Computed values

Formula; Symmetry; Theory; Remark; Result; experiment
tantalum molybdenum selenide (Ta3MoSe8); Cm; rev-vdW-DF2; -; formation energy -0.8 eV per atom; -
potassium iron selenide (KFeSe2); C2/c; DFT-PBE; not the ground state; "density of states N(E) averaged over approximately E_F ± 0.2 eV 0.437 states/eV per atom; spin polarisation of the electronic states near the Fermi level 51.33 %; max. atomic spin moment m_s 2.460 Bohr magnetons"; ordered moment = 3 μB (powder, for Fe, neutron diffraction)